{"formula": "rock-salt TiC", "sg": "Fm-3m", "xc": "MACE-MPA-0 (machine-learned potential)", "remark": "without LO-TO splitting", "maximum zone-center phonon frequency (no LO-TO splitting) [cm⁻¹]": 461}
{"formula": "3R-silver indium oxide", "case": "+0.8% biaxial strain in the (11-20) plane", "xc": "PET-OMAD-S (machine-learned potential)", "total energy per atom referenced to zero strain [meV atom⁻¹]": 1.431, "mean biaxial stress (tension positive) [GPa]": 1.942}
{"formula": "tetragonal barium magnesium platinum silicide BaMgPt2Si", "sg": "No. 119", "xc": "SCAN", "enthalpy of formation [eV atom⁻¹]": -0.90}
{"formula": "Li2CdGeSe2Te2", "sg": "Fmm2", "xc": "PBEsol+D3", "atomic volume [A^3/atom]": 26.3}
{"formula": "tetragonal AgBr (silver bromide)", "sg": "No. 136", "experiment": "AgBr (Fm-3m): band gap = 2.5 eV (powder, UV-vis diffuse reflectance)", "xc": "HSEsol", "theoretical Eg [eV]": 2.24}
{"formula": "tetragonal TiCoAl intermetallic", "sg": "No. 107", "case": "-1% uniaxial strain along [001]", "xc": "DFT-PBEsol", "N(E) within ~0.2 eV of EF [states/eV per atom]": 0.948, "average vF [10⁵ m/s]": 2.255, "ħω_p (directional average) [eV]": 3.439, "intraband plasma energy for polarisation parallel to the basal plane [eV]": 3.318, "Drude plasma energy ħω_p along the c axis [eV]": 3.670, "mean ρ0 × λ over crystal directions [10⁻¹⁶ Ω m²]": 12.31}
{"formula": "trigonal SSe5Ti2Zr", "sg": "No. 156", "case": "on the lattice of ZrSn2SSe5", "xc": "DFT-HSE06", "theoretical Eg [eV]": 0.85}
{"formula": "hexagonal CaLiAl intermetallic", "sg": "No. 189", "xc": "DFT-r2SCAN", "atomic volume [A^3/atom]": 25.6}
{"formula": "triclinic Ge4OS7", "sg": "No. 1", "xc": "DFT-r2SCAN", "enthalpy of formation [eV atom⁻¹]": -0.50}
{"formula": "L21 AlCo2Mn", "case": "+1.2% biaxial strain in the (111) plane", "xc": "DFT-PBEsol", "lowest optical phonon frequency at Γ (imaginary shown as negative) [cm⁻¹]": 233.8}
{"formula": "CsN3", "sg": "R-3m", "xc": "DFT-r2SCAN", "atomic volume [A^3/atom]": 27.8}
{"formula": "1T-manganese diselenide", "case": "+1.5% biaxial strain in the (0001) plane", "experiment": "MnSe2 (P-3m1): saturation moment per atom = 1.3 μB (monolayer, film, approximate, MBE-grown on GaSe-seeded GaAs)", "xc": "DFT-HSE06", "net spin moment [Bohr magnetons per atom]": 1.01}
{"formula": "half-Heusler AsIrZr", "xc": "HSE12", "theoretical Eg [eV]": 1.33}
{"formula": "trigonal HfSSe3Sn", "sg": "No. 156", "case": "at 1.5 GPa", "xc": "r²SCAN+rVV10", "remark": "without LO-TO splitting", "maximum zone-center phonon frequency (no LO-TO splitting) [cm⁻¹]": 305}
{"formula": "tetragonal ordered Ga0.8Al0.2Sb", "sg": "No. 82", "xc": "DFT-r2SCAN", "lowest optical phonon frequency at Γ (imaginary shown as negative) [cm⁻¹]": 72.46}
{"formula": "monoclinic AlAs3Ga3N", "sg": "No. 6", "case": "-0.5% biaxial strain in the (001) plane", "xc": "optB86b-vdW", "total energy per atom referenced to zero strain [meV atom⁻¹]": 0.571, "mean biaxial stress (tension positive) [GPa]": -0.858}
{"formula": "monoclinic ZrSi2 (zirconium disilicide)", "sg": "No. 11", "experiment": "ZrSi2 (Cmcm): volume = 16.71 Å³/atom (diffraction)", "xc": "BEEF-vdW", "atomic volume [A^3/atom]": 16.7}
{"formula": "trigonal tin cadmium sulfide SnCdS2", "sg": "No. 164", "xc": "AM05", "atomic volume [A^3/atom]": 22.2}
{"formula": "trigonal cadmium mercury zinc selenide CdHgZn6Se8", "sg": "No. 156", "xc": "DFT-r2SCAN", "density ρ [g cm⁻³]": 5.724, "average nearest-neighbor distance [Å]": 2.485, "lattice parameter along the a axis [Å]": 4.074, "unit-cell edge length c [Å]": 26.99, "average nearest-neighbor distance at the 4-coordinate Se site [Å]": 2.510}
{"formula": "rhombohedral magnesium titanium carbide MgTi2C", "sg": "No. 160", "xc": "rMS-RPBEl", "atomic volume [A^3/atom]": 15.7}
{"formula": "rhombohedral sodium ruthenium iodide Na2RuI6", "sg": "No. 148", "xc": "DFT (LDA)", "maximum spin magnetic moment on a single atom [Bohr magnetons]": 1.114}
{"formula": "Sn3S2Se", "sg": "P4/mmm", "xc": "revTPSS", "remark": "doubtful: it includes the strain energy of another functional's geometry", "enthalpy of formation [eV atom⁻¹]": -0.47}
{"formula": "ZrPtGe2", "sg": "P4/nmm", "case": "on the lattice of ZrCoGe2", "xc": "DFT-r2SCAN", "N(E) within ~0.2 eV of EF [states/eV per atom]": 0.387}
{"formula": "trigonal C2N3Ta4Ti", "sg": "No. 156", "xc": "DFT-r2SCAN", "net spin moment [Bohr magnetons per atom]": 0.07}